Computed values

| Formula | Symmetry | Case | Theory | Calculated bandgap energy [eV] | measured |
|---|---|---|---|---|---|
| PdCd3 | Pm-3m | +1.5% uniaxial strain along [001] | PW91 | 0.00 | - |
| GdCo3B2 | P6/mmm | -3% uniaxial strain along [0001] | r2SCAN | 0.00 | - |
| 14H-SiC | P3m1 | - | GFN1-xTB (tight binding) | 2.16 | SiC (hexagonal, P63mc): band gap 3.26 eV |
| aluminum orthotantalate | P-4m2 | - | HSE06@PBE | 5.05 | - |
| InGaAlN3 | P3m1 | - | HSE06@PBE | 1.56 | - |
| TaW2MoS8 | Pmm2 | +4.5% shear strain between [100] and [001] | PBE | 0.00 | - |
| CaZrPd6B | P4mm | - | WC | 0.00 | - |
| GeSi7 | Amm2 | - | HSE06 | 1.13 | - |
| titanium orthosilicate | Cmmm | -1.5% biaxial strain in the (010) plane | GLLB-SC | 3.00 | - |
| vanadium(II) selenide | P63/mmc | - | PW91 | 0.00 | - |
| beta-trisilicon tetranitride | P63/m | -3% uniaxial strain along [1-100], other dimensions held | PBE0@PBE | 6.27 | unstrained Si3N4 (amorphous): band gap 5.0 eV (approximate value) |
| TiNbC2 | P4/mmm | - | PBE+SOC | 0.00 | - |
| Ge2Sb2SeTe4 | Cm | +1.6% biaxial strain in the (001) plane | rev-vdW-DF2 | 0.00 | Ge2Sb2SeTe4 (alloy, R-3m): band gap 0.59 eV (film, FTIR reflectance and ellipsometry) |
| ScNbO4 | P-4m2 | - | GW (G0W0 from PBEsol) | 3.13 | ScNbO4 (monoclinic wolframite-type, P2/c): band gap 4.8 eV (powder, UV-vis diffuse reflectance) |
| InCu7O4 | C2/m | - | revTPSS | 0.32 | - |
| WReO6 | - | sheet | PBE+U | 0.00 | - |
| AuCuAl4 | I422 | - | PW91 | 0.00 | - |
| Pb2CaCl6 | I4/mmm | - | HSE06@PBE | 3.72 | - |
| TaNb2N3 | P-3m1 | - | revPBE | 0.00 | - |
| bismuth oxyselenide | I4/mmm | -4.5% uniaxial strain along [001] | HSE06@PBE | 0.90 | - |
| Co3PdSi4 | R3 | at 8 GPa | PBEsol | 0.00 | - |
| In5S5Cl | P21/m | +2.25% biaxial strain in the (001) plane, other dimensions held | LDA | 1.00 | - |
| digallium trisulfide | R-3c | on the lattice of In2S3 | r2SCAN | 0.00 | unstrained Ga2S3 (Cc): band gap 2.8 eV |
| HfSnO4 | Cmmm | +1.6% biaxial strain in the (100) plane, other dimensions held | PBE0@PBE | 4.39 | - |